1. Lu₅Fe₂In₄ [Pbam]: DFT-PBE max. atomic spin moment ms 1.650 Bohr magnetons
2. Sc₂GaAlN₄ [R3m]: DFT-PBE bulk modulus 209 GPa
3. Ga₂Al₃P₃As₂ [R3m], +2.25% uniaxial strain parallel to [0001]: DFT-PBE cell volume per atom 22.2 Å³/atom
4. Co3Au [Pm-3m]: DFT (r2SCAN) cell volume per atom 12.7 Å³/atom
5. ZnP₂O₆ [Cc], +1% uniaxial strain parallel to [010]: DFT-PBEsol distance from phosphorus to the furthest atom in its first coordination sphere 1.614 Å, average strain perpendicular to the loading direction -0.208 %
6. 2H-WS₂: PET-MAD-S 1.6 (machine-learned potential) (remark: doubtful: it includes the strain energy of another functional's geometry) E_form -0.94 eV/atom; vs observed: formation enthalpy -259.4 kJ/mol (thermochemical tables)
7. α-quartz SiO₂ [P3₂21], biaxially strained by -0.8% in the (0001) plane: PET-OMat-S+D3(BJ) (machine-learned potential) elastic strain energy 0.468 meV/atom, average in-plane normal stress (+ tensile, − compressive) -0.752 GPa
8. Pb₂ZrTiO₆ [Pmm2], starting from the Pm structure: MACE-MPA-0 (machine-learned potential) E_form -2.52 eV/atom
9. ordered Mg₀.₅Zn₀.₅O [Cm], biaxially strained by +3% in the (001) plane: rigid-ion Morse (force field) elastic strain energy 9.581 meV/atom, average in-plane normal stress (+ tensile, − compressive) 4.222 GPa
10. ordered Sn₀.₅Si₀.₅O₂ [P2]: DFT-PBEsol static dielectric constant κ 7.4
11. Au₂CoSn [C2/m], at a pressure of 0.5 GPa: DFT-PBE (remark: doubtful: it relaxed to a cell whose proportions differ from the given one's by over 8%) N(E) within ~0.2 eV of EF 0.985 states/eV per atom, mean Fermi speed 2.850 10⁵ m/s, spin polarization near the Fermi level -71.13 %, max. atomic spin moment ms 1.889 Bohr magnetons
12. TiMo [Cmmm], +1.12% shear strain between [100] and [010]: PET-OMAD-S (machine-learned potential) elastic strain energy 0.178 meV/atom, τ_shear 0.353 GPa
13. CdNiSe₂ [R3m]: DFT (r2SCAN) magnetization M 0.40 μB per atom
14. Ir₃Co₂Al₅ [C2/m]: PET-OMat-S (machine-learned potential) bulk modulus 204 GPa
15. ordered Al₀.₂₅Ga₀.₇₅Sb [P3m1], at a pressure of 2 GPa: r²SCAN0 calculated bandgap energy 1.70 eV
16. NaAuBr₂ [R3̄m], at a pressure of 2 GPa: DFT (r2SCAN) (remark: doubtful) directional harmonic mean hole mass ⟨1/mh*⟩⁻¹ 1.005 m0